compound, space group, functional, volume [Å³ per atom], observed
CaIn2S4, P-3m1, hybrid DFT (HSE06), 26.9, CaIn2S4 (Fd-3m): volume = 22.33 Å³/atom (diffraction)
Y2MnCo2, Immm, DFT (r2SCAN), 18.8, -